Computed values

r²SCAN predicts that YCrO₃ (No. 167) (-0.5% isotropic strain within the (0001) plane) has a largest local spin magnetic moment μ_spin of 2.754 μB. As measured, unstrained YCrO3 (orthorhombic perovskite, Pnma) has an ordered moment of 3 μB (for Cr, neutron diffraction). DFT-LDA predicts that VZrSe4 (P-6m2) has a largest local spin magnetic moment μ_spin of 0.772 μB. DFT-LDA predicts that layered Li2MnO3 (C2/m) (-1.5% biaxial strain in the (001) plane) has a largest local spin magnetic moment μ_spin of 2.501 μB, an E_strained − E_unstrained of 4.136 meV/atom and an average in-plane stress (tensile positive) of -5.221 GPa. In the lab, unstrained Li2MnO3 (monoclinic layered honeycomb, C2/m) shows an ordered moment of 2.29 μB (single crystal, for Mn, 10 K, single-crystal neutron diffraction). r²SCAN predicts that Mn3CrGeO7 (P63) has a largest local spin magnetic moment μ_spin of 4.400 μB. GGA-PBEsol predicts that KNaNiF₄ (No. 107) has a largest local spin magnetic moment μ_spin of 1.510 μB. PBE+U gives Eu₂Pt₂In (No. 15) a largest local spin magnetic moment μ_spin of 6.740 μB. r²SCAN predicts that SrFeCo4O7 (Cmc21) has a largest local spin magnetic moment μ_spin of 4.030 μB. PBEsol+U predicts that a two-dimensional crystal of VS₂ has a largest local spin magnetic moment μ_spin of 1.212 μB. GGA-PBE gives Co₂WTeO₈ (No. 3) a largest local spin magnetic moment μ_spin of 2.589 μB. PBE+U gives SrCo₂V₂O₈ (No. 148) a largest local spin magnetic moment μ_spin of 2.690 μB. r²SCAN predicts that RbFeF₄ (No. 59) has a largest local spin magnetic moment μ_spin of 4.250 μB. PBE+U gives FeBr2 (P42/mnm) (remark: not the ground state) a largest local spin magnetic moment μ_spin of 3.580 μB. Experimentally, FeBr2 (P-3m1) has an ordered moment of 4.2 μB (for Fe, 4.2 K).